Computed values

We ran optB88-vdW on LuYAl₂O₆ [P4/mmm, tetragonal] and found that its theoretical lowest direct bandgap is 3.687 eV.
We ran HSE06@PBE on HfZr3S8 [P-43m] and found that its theoretical lowest direct bandgap is 2.104 eV.
When Pb₂HfSnO₆ [I4mm, tetragonal] (keeping the Pb₂HfTiO₆ lattice) is calculated with HSE, the theoretical lowest direct bandgap is 3.930 eV.
When CdZn₅O₆ [Cm, monoclinic] (-3% (010) biaxial strain) is calculated with HSE06@PBE, the theoretical lowest direct bandgap is 2.080 eV.
When Mg₃P₂ [Pn3̄m, cubic] is calculated with GGA-PBEsol, the theoretical lowest direct bandgap is 1.111 eV. Measurements on Mg3P2 (Ia-3) find a band gap of 1.6 eV (approximate value).
When Pb2TeS [R-3m] (+1.5% biaxial strain in the (0001) plane) is calculated with r²SCAN, the theoretical lowest direct bandgap is 0.928 eV.
We ran HSE on PbSnO2 [Cmc21] and found that its theoretical lowest direct bandgap is 2.420 eV.
When BAl₂As₃ [P3m1, trigonal] is calculated with PBE0@PBE, the theoretical lowest direct bandgap is 1.832 eV.
We ran r²SCAN on LaZnSbO [P4/nmm] and found that its theoretical lowest direct bandgap is 0.237 eV.
When SnSi₂ [P3m1, trigonal] is calculated with PBE0, the theoretical lowest direct bandgap is 1.146 eV.
When InScAl₂N₄ [Cm, monoclinic] is calculated with GGA-PBEsol, the theoretical lowest direct bandgap is 2.387 eV.
We ran AM05 on RbLiTa₂O₆ [Fm3̄m, cubic] and found that its theoretical lowest direct bandgap is 2.057 eV.
We ran optB88-vdW on BaSrZr2O6 [Fm-3m] and found that its theoretical lowest direct bandgap is 3.192 eV.
When NaLaHfSnO₆ [F4̄3m, cubic] is calculated with r²SCAN, the theoretical lowest direct bandgap is 3.636 eV.
When Sr₂Ca₂As₂O [Cmm2, orthorhombic] (+2% biaxial strain parallel to (100), zero out-of-plane strain) is calculated with PBE0@PBE, the theoretical lowest direct bandgap is 2.866 eV.
We ran WC on GeSi₃O₈ [C2, monoclinic] and found that its theoretical lowest direct bandgap is 4.688 eV.
We ran DFT-LDA on Mg₃Zn₃SSe₅ [Cm, monoclinic] (+2.25% biaxial strain parallel to (001), zero out-of-plane strain) and found that its theoretical lowest direct bandgap is 1.508 eV.
When quartz (SiO₂) [P3₂21, trigonal] (under 20 GPa pressure) is calculated with GLLB-SC, the theoretical lowest direct bandgap is 10.44 eV. As measured, SiO2 (P42/mnm) at ambient pressure has an optical gap of 8.75 eV (single crystal, 290 K, optical absorption threshold).
When CdCN₂ [R3̄m, rhombohedral] is calculated with GGA-PBEsol, the theoretical lowest direct bandgap is 2.370 eV.
We ran DFT-LDA on NaLiNb₂O₄ [P3̄m1, trigonal] and found that its theoretical lowest direct bandgap is 1.585 eV.
When Ga₃AlN₄ [Cm, monoclinic] is calculated with PBE0@PBE, the theoretical lowest direct bandgap is 4.378 eV. Experiment gives Ga3AlN4 (alloy, P63mc) a band gap of 3.95 eV (film, 106 nm, 300 K, spectroscopic ellipsometry).
When Mg₂Cd₄ZnHgTe₈ [Imm2, orthorhombic] (+2% biaxial strain parallel to (001), zero out-of-plane strain) is calculated with GGA-PBE, the theoretical lowest direct bandgap is 0.466 eV.
We ran GGA-PBEsol on Pb₃ZrSn₂O₉ [Cm, monoclinic] and found that its theoretical lowest direct bandgap is 3.003 eV.
We ran DFT-LDA on Ba₄Nb₂O₉ [P6₃/m, hexagonal] (+1.6% (0001) biaxial strain) and found that its theoretical lowest direct bandgap is 3.553 eV.
We ran PBEsol+U on MgTiO₃ [Imma, orthorhombic] and found that its theoretical lowest direct bandgap is 2.530 eV. Measurements on MgTiO3 (R-3) find a band gap of 3.7 eV (298 K).
We ran GW (G0W0@PBE) on cubic BaTiO₃ and found that its theoretical lowest direct bandgap is 3.178 eV. Measurements on it find a band gap of 3.41 eV (thermal gap from high-temperature equilibrium conductivity (above 600 C), conductivity minimum vs PO2).
We ran PBE0@PBE on ZnSe and found that its theoretical lowest direct bandgap is 3.177 eV. Experimentally, it has a band gap of 2.8 eV (cubic).
We ran r2SCAN+rVV10 on BN [Fmm2] (+1.2% biaxial strain in the (010) plane) and found that its theoretical lowest direct bandgap is 5.086 eV. Experimentally, BN (hexagonal (layered), P63/mmc) has a smallest direct gap of 6.42 eV (film, 300 K, photocurrent excitation spectroscopy).
We ran DFT-LDA on HfZrO₄ [P4̄m2, tetragonal] and found that its theoretical lowest direct bandgap is 4.268 eV.
When portlandite CaH₂O₂ (-0.75% (0001) biaxial strain) is calculated with GW (G0W0@LDA), the theoretical lowest direct bandgap is 7.023 eV.
We ran GGA-PBEsol on InGa₄N₅ [R3m, rhombohedral] and found that its theoretical lowest direct bandgap is 0.489 eV. Experimentally, InGa4N5 (alloy, P63mc) has a band gap of 2.58 eV (film, 51 nm, band-edge photoluminescence peak).
We ran HSE on MnPS₃ [C2/m, monoclinic] (+0.8% (001) biaxial strain) and found that its theoretical lowest direct bandgap is 2.875 eV and its maximum site-projected spin moment is 4.452 μB. In experiments on unstrained MnPS3 (monoclinic layered, antiferromagnetic, C2/m), the ordered moment is 4.43 μB (for Mn, neutron powder diffraction). In experiments on unstrained MnPS3 (C2/m), the band gap is 3.0 eV.